{"compound": "SrAl2Si2", "space_group": "I4/mmm", "system": "(001) surface", "method": "r2SCAN meta-GGA", "surface energy [J/m2]": 0.56}
{"compound": "ReGa4", "space_group": "Im-3m, #229", "system": "without spin polarization", "method": "r2SCAN meta-GGA", "volume [Å³/atom]": 19.0}
{"compound": "bridged dimer structure H2N–Si(O)–O–Si(NH)–OH", "method": "GGA-PBE", "strain and crowding energy [eV per dimer]": 1.00, "ionisation energy [eV]": 4.73}
{"compound": "(311)-oriented LiGaSi surface", "space_group": "F-43m, #216", "method": "r2SCAN+rVV10", "remark": "may be polar", "surface energy [J/m2]": 1.12}
{"compound": "Ni2Ga", "space_group": "C2/m, #12", "method": "r2SCAN meta-GGA", "density [g/cm³]": 9.12, "energy above competing phases [meV/atom]": 7, "cohesive energy [eV/atom]": 4.37, "states at Fermi level [per eV per atom]": 0.45}
{"compound": "PrCoGe", "space_group": "P4/nmm", "method": "r2SCAN meta-GGA", "density [g/cm³]": 7.41, "states at Fermi level [per eV per atom]": 0.47}
{"compound": "Ba4Pd11Cd2", "space_group": "R-3m, #166", "method": "r2SCAN meta-GGA", "density [g/cm³]": 8.70, "cohesive energy [eV/atom]": 3.76, "states at Fermi level [per eV per atom]": 0.355}
{"compound": "GdHBr", "space_group": "R-3m, #166", "method": "r2SCAN+rVV10", "density [g/cm³]": 6.33, "energy above competing phases [meV/atom]": -49, "cohesive energy [eV/atom]": 4.12, "states at Fermi level [per eV per atom]": 0.11}
{"compound": "1.06 µm of GaInP2, doped to 3e16 cm⁻³", "method": "VASP (mBJ)", "breakdown voltage [V]": 57.4, "electrons' ionisation threshold [eV]": 3.15, "field at which holes ionise 10⁴ times per cm [MV/cm]": 0.579}
{"compound": "(110)-oriented Rb2Cd2O3 surface", "space_group": "C2/m, #12", "method": "r2SCAN+rVV10", "surface energy [J/m2]": 0.60}
{"compound": "(01-12)-oriented delafossite silver indium oxide surface", "space_group": "R-3m, #166", "method": "r2SCAN+rVV10", "surface energy [J/m2]": 0.96}
{"compound": "TlHfSe2", "space_group": "P-3m1, #164", "method": "r2SCAN+rVV10", "density [g/cm³]": 8.85, "energy above competing phases [meV/atom]": 2, "cohesive energy [eV/atom]": 4.77, "states at Fermi level [per eV per atom]": 0.42}
{"compound": "caustic soda", "space_group": "Pnma, #62", "experimental value": "NaOH (P21/m): volume 10.98 Å³/atom (diffraction)", "method": "r2SCAN meta-GGA", "volume [Å³/atom]": 9.9}
{"compound": "Tl2ZnI4", "space_group": "P2_1/m, #11", "method": "r2SCAN+rVV10", "net moment [μB/atom]": 0.00}
{"compound": "CdAl2O(BO3)2", "space_group": "R32, #155", "method": "r2SCAN+rVV10", "density-of-states mass of the electrons [mₑ]": 0.57, "electron mass in the lightest direction [mₑ]": 0.55, "electron mass in the heaviest direction [mₑ]": 0.64, "electrons' distance to the next band at their edge [eV]": 2.99, "density-of-states mass of the holes [mₑ]": 12.41, "hole mass in the lightest direction [mₑ]": 2.60}
{"compound": "SrAl2GeO6", "space_group": "P-1, #2", "method": "GGA-PBEsol", "energy of formation [eV/atom]": -2.71}